[PBEsol] L12 CuNi3, external pressure of 8 GPa (remark: without LO-TO splitting): top zone-centre optical mode = 318 cm^-1
[GFN1-xTB (tight binding)] titanium dioxide (TiO2) (space group P3_221, No. 154), biaxially strained by -1.6% in the (0001) plane (remark: without LO-TO splitting): top zone-centre optical mode = 853 cm^-1; vs measured: unstrained TiO2 (rutile, P42/mnm): highest zone-centre phonon 826 cm⁻¹ (Raman-active B2g mode)
[MACE-MPA-0 (machine-learned potential)] Ag2TaNbO6 (space group Cm, No. 8) (remark: doubtful; without LO-TO splitting): top zone-centre optical mode = 826 cm^-1
[PBEsol] 2H-indium arsenide, biaxially strained by -2% in the (0001) plane (remark: without LO-TO splitting): top zone-centre optical mode = 219 cm^-1; vs measured: InAs (P63mc): highest zone-centre phonon 217.2 cm⁻¹ (nanostructure, 78 K, Raman scattering)
[WC] CaF2 (space group Fm-3m) (remark: without LO-TO splitting): top zone-centre optical mode = 319 cm^-1; vs measured: highest zone-centre phonon 320 cm⁻¹ (fluorite, Raman spectroscopy)
[MACE-MPA-0 (machine-learned potential)] SrEu3O4 (space group Pm-3m, No. 221) (remark: without LO-TO splitting): top zone-centre optical mode = 283 cm^-1
[non-SCC DFTB (tight binding)] wurtzite silicon carbide, -1% axial strain in the [0001] direction (remark: without LO-TO splitting): top zone-centre optical mode = 836 cm^-1; vs measured: unstrained SiC (3-layer polytype, F-43m): highest zone-centre phonon 795 cm⁻¹ (Raman)
[r2SCAN+SOC] tin dioxide (SnO2) (space group P4_2/nmc, No. 137), at the lattice parameters of ZrO2 (remark: without LO-TO splitting): top zone-centre optical mode = 706 cm^-1; vs measured: unstrained SnO2 (rutile, P42/mnm): highest zone-centre phonon 782 cm⁻¹ (single crystal, B2g, Raman active)
[PBEsol] Li2MnN2 (space group P-3m1, No. 164), +1.5% axial strain in the [1-100] direction (remark: without LO-TO splitting): top zone-centre optical mode = 668 cm^-1
[PET-MAD-S 1.6 (machine-learned potential)] CdHg2SeTe2 (space group P3m1) (remark: without LO-TO splitting): top zone-centre optical mode = 165 cm^-1
[PBE] zinc-blende ZnS (space group F-43m), -0.5% biaxial strain in the (001) plane (remark: without LO-TO splitting): top zone-centre optical mode = 278 cm^-1; vs measured: unstrained ZnS (F-43m): highest zone-centre phonon 277 cm⁻¹ (Raman scattering at room temperature)
[PET-OMAD-S (machine-learned potential)] AlWCAs (space group P3m1) (remark: without LO-TO splitting): top zone-centre optical mode = 592 cm^-1
[CHGNet 0.3.0 (machine-learned potential)] WZ aluminum arsenide, -0.75% axial strain in the [1-100] direction (remark: without LO-TO splitting): top zone-centre optical mode = 211 cm^-1; vs measured: unstrained AlAs (zinc blende, F-43m): highest zone-centre phonon 363 cm⁻¹ (Raman)
[EAM (force field)] MgAg2 (space group Immm, No. 71), -2.25% [001] uniaxial strain, lateral dimensions fixed (remark: doubtful: it relaxed to a cell whose proportions differ from the given one's by over 8%; without LO-TO splitting): top zone-centre optical mode = 284 cm^-1
[GFN1-xTB (tight binding)] SiSn (space group Pmma, No. 51) (remark: without LO-TO splitting): top zone-centre optical mode = 461 cm^-1
[MACE-MPA-0 (machine-learned potential)] Ba3HfNb2O9 (space group P4/mmm, No. 123) (remark: without LO-TO splitting): top zone-centre optical mode = 645 cm^-1
[PBEsol] PbSi3C4 (space group Pmm2, No. 25) (remark: without LO-TO splitting): top zone-centre optical mode = 837 cm^-1
[PBE+D3] tetragonal lithium indium oxide (remark: without LO-TO splitting): top zone-centre optical mode = 533 cm^-1
[PET-OMat-S (machine-learned potential)] Ti3SiC4 (space group P-43m) (remark: without LO-TO splitting): top zone-centre optical mode = 680 cm^-1
[PBEsol] α′-Ag3In (space group Pm-3m, No. 221), biaxially strained by +1% in the (110) plane (remark: without LO-TO splitting): top zone-centre optical mode = 155 cm^-1
[MACE-MPA-0+D3(BJ) (machine-learned potential)] Sr2HfPbO6 (space group Fm-3m, No. 225) (remark: without LO-TO splitting): top zone-centre optical mode = 794 cm^-1
[SevenNet-0 (machine-learned potential)] Sr2BiNbO6 (space group P4/mmm, No. 123) (remark: without LO-TO splitting): top zone-centre optical mode = 699 cm^-1
[PBE+D3(BJ)] InGaSe2 (space group P6_3mc, No. 186) (remark: without LO-TO splitting): top zone-centre optical mode = 266 cm^-1
[PET-OMAD-S (machine-learned potential)] Sr3Hf3Al16 (space group C2/m, No. 12) (remark: without LO-TO splitting): top zone-centre optical mode = 394 cm^-1
[Tersoff (force field)] Ge3Si (space group P3m1, No. 156), biaxially strained by +2.4% in the (0001) plane (remark: without LO-TO splitting): top zone-centre optical mode = 423 cm^-1
[PET-MAD-S 1.6 (machine-learned potential)] AlGaN2 (space group P3m1), -1% biaxial strain in the (11-20) plane (remark: without LO-TO splitting): top zone-centre optical mode = 727 cm^-1
[GFN1-xTB (tight binding)] Ti3CN2 (space group P-3m1, No. 164), +1.5% (0001) biaxial strain, out-of-plane dimension fixed (remark: without LO-TO splitting): top zone-centre optical mode = 473 cm^-1
[PBEsol] hcp rhenium (space group P6_3/mmc, No. 194), biaxially strained by -0.75% in the (0001) plane (remark: without LO-TO splitting): top zone-centre optical mode = 120 cm^-1
[PET-MAD-S 1.6 (machine-learned potential)] CuPt-ordered Ga2PAs (space group R3m, No. 160), biaxially strained by +1.5% in the (0001) plane (remark: without LO-TO splitting): top zone-centre optical mode = 340 cm^-1
[rSCAN] TiNF (space group F-43m) (remark: without LO-TO splitting): top zone-centre optical mode = 545 cm^-1
[RPBE] TaSi (space group Fm-3m, No. 225) (remark: without LO-TO splitting): top zone-centre optical mode = 349 cm^-1
[LDA] tetragonal zirconium dioxide, biaxially strained by -3.6% in the (001) plane (remark: without LO-TO splitting): top zone-centre optical mode = 723 cm^-1; vs measured: unstrained ZrO2 (tetragonal, P42/nmc): highest zone-centre phonon 648 cm⁻¹ (powder, Raman spectroscopy)